NaMgHg2 (Fm-3m) was studied in r2SCAN meta-GGA, where its mean atomic volume equals 22.1 A^3/atom.

Na$_{2}$SnAs$_{2}$ (Pna2$_{1}$, No. 33) was studied in r2SCAN+rVV10, where its mean atomic volume equals 26.8 A^3/atom.

Rb$_{2}$SnO$_{3}$ (rubidium stannate) (Cmc2$_{1}$, No. 36) was studied in optB86b-vdW, where its mean atomic volume equals 19.1 A^3/atom.

Within r2SCAN meta-GGA, CuAl$_{4}$As$_{3}$Se$_{2}$ (I$\bar{4}$m2, No. 119) is found to have a mean atomic volume of 22.4 A^3/atom.

Within r2SCAN meta-GGA, K$_{2}$PtI$_{4}$ (P4/mmm, No. 123) is found to have a mean atomic volume of 42.6 A^3/atom.

Within r2SCAN meta-GGA, KTlTe$_{3}$ (P1, No. 1) is found to have a mean atomic volume of 37.8 A^3/atom.

Within r2SCAN+rVV10, TlAuI$_{2}$ (R$\bar{3}$m, No. 166) is found to have a mean atomic volume of 35.3 A^3/atom.

high-temperature cubic rubidium perchlorate was studied in r2SCAN meta-GGA, where its mean atomic volume equals 18.4 A^3/atom. In the lab, RbClO4 (F-43m) shows a volume of 18.65 Å³/atom (diffraction).

Within r2SCAN meta-GGA, LaCo$_{2}$B$_{2}$N (I4/mmm, No. 139) is found to have a mean atomic volume of 11.0 A^3/atom.

Within r2SCAN meta-GGA, NbCuBe (Imma, No. 74) is found to have a mean atomic volume of 12.6 A^3/atom.

Within HSE06 hybrid DFT, LiTa(BO$_{3}$)$_{2}$ (R$\bar{3}$, No. 148) is found to have a mean atomic volume of 10.0 A^3/atom.

YSc$_{2}$I$_{4}$Br$_{2}$ (P$\bar{3}$m1, No. 164) was studied in r2SCAN+rVV10, where its mean atomic volume equals 31.6 A^3/atom.